Mo2WO9 (space group Cmmm)
functional: SevenNet-l3i5 (machine-learned potential)
bulk modulus: 149 GPa

NbSi<sub>3</sub>C<sub>4</sub> (space group R3m, No. 160)
functional: PET-MAD-S 1.6 (machine-learned potential)
bulk modulus: 204 GPa

CoNiIrSi<sub>6</sub> (space group Imm2, No. 44)
functional: PET-OMat-S (machine-learned potential)
bulk modulus: 169 GPa

Co<sub>3</sub>PtPd<sub>8</sub>Ni<sub>4</sub> (space group R3m, No. 160)
functional: MACE-MPA-0 (machine-learned potential)
bulk modulus: 179 GPa

SnSiC<sub>2</sub> (space group P6<sub>3</sub>mc, No. 186)
functional: PET-OMat-S (machine-learned potential)
bulk modulus: 157 GPa

K<sub>4</sub>AgAuBi<sub>2</sub> (space group C2/m, No. 12)
functional: PBE
bulk modulus: 15 GPa

W<sub>2</sub>NbC<sub>3</sub> (space group Cm, No. 8)
functional: SevenNet-l3i5 (machine-learned potential)
bulk modulus: 301 GPa

CdMnS<sub>2</sub> (space group Pmn2<sub>1</sub>, No. 31)
functional: PBE
bulk modulus: 56 GPa

NdMn<sub>6</sub>SiGe<sub>5</sub> (space group P-6m2, No. 187)
functional: MACE-MPA-0 (machine-learned potential)
bulk modulus: 110 GPa

Li3Al2GaO6 (space group C2/m)
functional: MACE-MPA-0 (machine-learned potential)
bulk modulus: 151 GPa

cubic BAs (space group F-43m, No. 216)
functional: PET-OMAD-S+D3(BJ) (machine-learned potential)
bulk modulus: 140 GPa
measured: bulk modulus 148 GPa (cubic)

RuNiSi<sub>2</sub> (space group Pmn2<sub>1</sub>, No. 31)
functional: PBE
bulk modulus: 194 GPa

Y<sub>2</sub>TaNbO<sub>8</sub> (space group P1, No. 1)
functional: MACE-MPA-0 (machine-learned potential)
bulk modulus: 145 GPa

Bi<sub>2</sub>NbVO<sub>8</sub> (space group I-4m2, No. 119)
functional: PET-OMat-S (machine-learned potential)
bulk modulus: 113 GPa

Cd<sub>4</sub>ZnTe<sub>5</sub> (space group Imm2, No. 44)
functional: MACE-MPA-0 (machine-learned potential)
bulk modulus: 36 GPa

Si
functional: Tersoff (force field)
bulk modulus: 98 GPa
measured: bulk modulus 97.8 GPa

WVO<sub>4</sub> (space group Cmmm, No. 65)
functional: PET-OMAD-S (machine-learned potential)
bulk modulus: 253 GPa

TiGeSi2O8 (space group C2)
functional: MACE-MPA-0 (machine-learned potential)
bulk modulus: 18 GPa

In<sub>2</sub>Ga<sub>6</sub>P<sub>6</sub>AsSb (space group Cm, No. 8)
functional: MACE-MPA-0 (machine-learned potential)
bulk modulus: 68 GPa

HfNi<sub>4</sub>AsP (space group Cmmm, No. 65)
functional: PET-OMat-S (machine-learned potential)
bulk modulus: 184 GPa

Si<sub>3</sub>GeS<sub>4</sub>Se<sub>4</sub> (space group P1, No. 1)
functional: PET-OMAD-S+D3(BJ) (machine-learned potential)
bulk modulus: 27 GPa

Ag<sub>2</sub>CuSn (space group Pm, No. 6)
functional: MACE-MPA-0 (machine-learned potential)
bulk modulus: 74 GPa

HfWO4 (space group Pc)
functional: SevenNet-0 (machine-learned potential)
bulk modulus: 153 GPa

Na<sub>4</sub>Ta<sub>2</sub>NbBiO<sub>12</sub> (space group I4/mmm, No. 139)
functional: MACE-MPA-0 (machine-learned potential)
bulk modulus: 158 GPa

Ba<sub>2</sub>OI<sub>2</sub> (space group Ibam, No. 72)
functional: PBE
bulk modulus: 21 GPa

RuCoNiAl (space group F-43m, No. 216)
functional: PET-OMat-S (machine-learned potential)
bulk modulus: 188 GPa

Si4Ge3C (space group P-43m)
functional: PBEsol
bulk modulus: 100 GPa

RuRh2CoAl4 (space group P4mm)
functional: PBEsol
bulk modulus: 209 GPa

Cd<sub>5</sub>ZnP<sub>2</sub>BiAs (space group Amm2, No. 38)
functional: PET-OMat-S (machine-learned potential)
bulk modulus: 33 GPa

Al4 Ga1 In1 N6 (space group Cm)
functional: r²SCAN
bulk modulus: 194 GPa

Fe<sub>2</sub>PtNi<sub>9</sub> (space group P4/mmm, No. 123)
functional: PET-OMat-S (machine-learned potential)
bulk modulus: 186 GPa

Na<sub>6</sub>Li<sub>2</sub>HfO<sub>6</sub> (space group P1, No. 1)
functional: SevenNet-0 (machine-learned potential)
bulk modulus: 61 GPa